Computed values

DFT (r2SCAN) run on vanadium dioxyfluoride [P2₁, monoclinic] finished: magnetic moment = 0.0 μB/atom
DFT (PBEsol) run on Na₂SO₄·H₂O [Pmn2₁, orthorhombic] finished: magnetic moment = 0.0 μB/atom
DFT (r2SCAN) run on CaTh2CN2 [P-3m1] finished: computed gap's slope with the logarithm of the volume = 4.90 eV, gap's slope with pressure = -37.3 meV per GPa, computed least direct gap's slope with the logarithm of the volume = 4.90 eV
an independent-particle absorption spectrum (r²SCAN+rVV10, shifted to HSE06's gap) run on Rb2ZrAs2 [Ibam], gap: HSE06, wavelength: 589, thickness: 500 finished: computed height of the onset of absorption above the band gap = 0.14 eV, spread of the onset of absorption between polarisations = 0.56 eV, absorption coefficient at 589 nm = 14.44 per μm, limiting solar efficiency of a film 500 nm thick = 29.3 %, refractive index at 589 nm = 2.39, birefringence at 589 nm = 0.780
DFT (r2SCAN) run on LuRhH₃ [Pm3̄m, cubic] finished: volume = 9 Å³/atom
r²SCAN+rVV10 run on GaAl₁₁O₁₇ [P6₃/mmc, hexagonal] finished: magnetic moment = 0.0 μB/atom
r²SCAN+rVV10 run on CsPdH₄ [Cmcm, orthorhombic] finished: magnetic moment = 0.0 μB/atom
DFT (r2SCAN) run on La3Ga [Pm-3m] finished: density = 6.73 g/cm³, energy above competing phases = 64 meV/atom, cohesive energy = 3.97 eV/atom, states at Fermi level = 1.44 per eV per atom
DFT (r2SCAN) run on La₂MgSnO₆ [P2₁/c, monoclinic] finished: magnetic moment = 0.0 μB/atom
r²SCAN+rVV10 run on AuVO₃ [C2/m, monoclinic] (remark: without LO-TO splitting) finished: highest zone-center phonon = 951 cm-1
DFT (r2SCAN) run on mackinawite (iron(II) sulfide) [P4/nmm, tetragonal], spin-unpolarized finished: computed band gap = 0.0 eV [expt.: FeS (hexagonal troilite, P-62c): band gap 0.04 eV]
DFT (r2SCAN) run on NaAuSb₂I₈ [C2/m, monoclinic] finished: magnetic moment = 0.0 μB/atom